Computed values

- tetragonal Ge3Si2 [I-4m2, tetragonal], Si(i)^{×} defect, supercell of 30 atoms: HSE06 calculated widest gap in the density of states around EF 0.363 eV; vs observed: Si0.4Ge0.6 (alloy, amorphous): optical gap = 1.53 eV (film, hydrogenated (about 10 at.% H), E04 gap (absorption 10^4 cm-1), photothermal deflection spectroscopy)
- monoclinic AlNbO4 [P2/c, monoclinic], Va(O)^{×} defect (next to 2 Al and 1 Nb), supercell of 48 atoms: PBEsol calculated widest gap in the density of states around EF 2.326 eV, calculated HOMO-LUMO gap 0.748 eV
- MgSn5Te6 [C2/m]: mBJ calculated widest gap in the density of states around EF 0.431 eV, calculated HOMO-LUMO gap 0.431 eV
- trigonal Ca9Sn3O2 [P-3m1, trigonal], Va(Ca)^{×} defect (14-fold site), supercell of 28 atoms: HSE06 calculated widest gap in the density of states around EF 0.231 eV, calculated HOMO-LUMO gap 0.231 eV, total magnetic moment per cell 2 μB, maximum spin magnetic moment on a single atom 0.032 μB
- SrClBr [Pm], neutral Br vacancy (3-fold site), 24-atom cell: N12 (remark: doubtful: the moment doesn't fit the electron count, so bands are partly filled on this k-mesh) calculated widest gap in the density of states around EF 3.789 eV, calculated HOMO-LUMO gap 0.000 eV
- orthorhombic PbTi2SnO6 [Amm2, orthorhombic], Zr(Ti) defect, 1 of 8 replaced: DD-RSH-CAM calculated widest gap in the density of states around EF 3.502 eV, calculated HOMO-LUMO gap 3.502 eV
- C-type Lu2Si2O7, Te(Si) defect, 1 of 6 replaced: HSE06 calculated widest gap in the density of states around EF 4.932 eV, calculated HOMO-LUMO gap 4.932 eV; vs observed: undoped Lu2Si2O7 (C2/m): optical gap = 7.15 eV (10 K, exciton peak in synchrotron VUV luminescence excitation)
- Pb7S6Se [R-3]: DD-RSH-CAM calculated widest gap in the density of states around EF 0.827 eV, calculated HOMO-LUMO gap 0.827 eV